formula  space group  system  functional  remark  result  observed
Cd1 I4 Pb1  P3m1, trigonal  (0001) plane strained biaxially by +3.6%  PET-OMAD-S+D3(BJ) (machine-learned potential)  -  lowest optical phonon at the zone centre (negative if imaginary) 21.13 cm⁻¹  -
Pb1 Se3 Sn1  -  freestanding sheet, ΔL/L_0 = +2.4% along the in-plane direction orthogonal to a shortest lattice vector, other dimensions clamped  rev-vdW-DF2  -  density of states within about 0.2 eV of the Fermi level 0.379 states/eV per atom; energy relative to the unstrained cell 2.515 meV/atom; uniaxial stress, positive in tension 1.201 N/m  -
Hf1 O6 Si1 Sn1  P2, monoclinic  (001) plane strained biaxially by -1%  PBEsol  -  energy relative to the unstrained cell 0.915 meV/atom; mean in-plane stress, positive in tension -0.740 GPa  -
Ag1 Cl4 Sb1  C2/m, monoclinic  (100) plane strained biaxially by +3%  rVV10  -  energy relative to the unstrained cell 5.555 meV/atom; mean in-plane stress, positive in tension 1.073 GPa  -
2H-copper(I) gallium oxide  -  (0001) plane strained biaxially by -0.5%  WC  without LO-TO splitting  top optical phonon 757 cm-1  unstrained CuGaO2 (rhombohedral delafossite, R-3m): highest zone-centre phonon = 729 cm⁻¹ (Raman spectroscopy)
rock salt europium sulphide  -  -  TPSS  doubtful  density of states within about 0.2 eV of the Fermi level 0.826 states/eV per atom; spin polarisation near the Fermi level 83.51 %  -
Mg3 Se4 Zn1  P4/mmm, tetragonal  -  LDA  -  volume 19 Å³/atom  -
Ge4 Ni1 Pt7 Si4  Pm, monoclinic  (001) plane strained biaxially by +0.5%  PBE  -  lattice constant a 5.711 Å; lattice constant b 3.659 Å; lattice constant c 12.13 Å; density 11.97 g/cm³; mean distance to the nearest neighbour 2.443 Å; shortest distance from Ge to its first shell of neighbours 2.496 Å  -
Lu2 O4 Zn1  I4/mmm, tetragonal  -  MACE-MPA-0 (machine-learned potential)  -  volume 12 Å³/atom  -
Hf1 O6 Pb2 Ti1  P4/mmm, tetragonal  -  PBE  doubtful  mean electron mass 0.79 m_e  -
Al1 In1 N2  Cm, monoclinic  -  PBE  -  mean distance from the Al site to its 4 nearest neighbours 1.946 Å  -
wurtzite magnesium monosulfide  -  -  PBEsol  -  hole mass (harmonic mean over directions) 0.678 m_e  -
O4 V1 W1  Cmmm, orthorhombic  -  r2SCAN  -  net moment 0.4 μB/atom  -
Ga1 In1 Sb2  P3m1, trigonal  (0001) plane strained biaxially by -2%  rSCAN  -  volume 31 Å³/atom  -
Zr9Cr4Fe  P63/mmc  -  PBE  -  net moment 0.1 μB/atom  -
Ge1 Hf1 O3  Amm2, orthorhombic  -  PBEsol0  -  calculated smallest direct gap 4.952 eV  -